DFT results

With vdW-DF-cx, we obtain for MgGeP<sub>2</sub> (Pna2<sub>1</sub>) a formation enthalpy of -0.27 eV atom⁻¹.

Calculations on W<sub>2</sub>B (I4/mcm) (+0.75% biaxial strain in the (110) plane) with OFR2 yield a cell volume per atom of 12.3 A^3/atom. Experiment gives unstrained W2B (I4/mcm) a volume of 12.26 Å³/atom (diffraction).

Calculations on Li<sub>7</sub>Sb (P-6m2) (on the lattice of Mg7Sb) with HSE yield a theoretical E<sub>g</sub> of 0.00 eV.

Calculations on BaCa<sub>2</sub>Bi<sub>2</sub> (P-3m1) with GGA-PBEsol yield a cell volume per atom of 39.4 A^3/atom.

Calculations on YGaH<sub>6</sub> (R-3m) (on the lattice of YRhH6) with r²SCAN yield a nearest-neighbor distance averaged over all atoms of 1.783 Å and an avg. NN distance at the Ga site (6 neighbors) of 1.693 Å.

Calculations on CuBS2 (I-42d) (+3% biaxial strain in the (110) plane) with r²SCAN yield a lowest ω<sub>opt</sub>(Γ) (< 0 if imaginary) of 93.44 1/cm, a relative permittivity ε<sub>r</sub> (electronic contribution, averaged over directions) of 7.773 and a direction-averaged n(0) of 2.788.

With r²SCAN, we obtain for BaMnCoP<sub>2</sub> (I-4m2) (remark: without LO-TO splitting) a highest phonon wavenumber at q = 0 (without LO–TO splitting) of 430 1/cm.

With HSE, we obtain for corundum-type Ga<sub>2</sub>O<sub>3</sub> (-3.6% biaxial strain in the (10-10) plane) a theoretical E<sub>g</sub> of 4.92 eV. In the lab, unstrained Ga2O3 (α, corundum, R-3c) shows a band gap of 5.1 eV.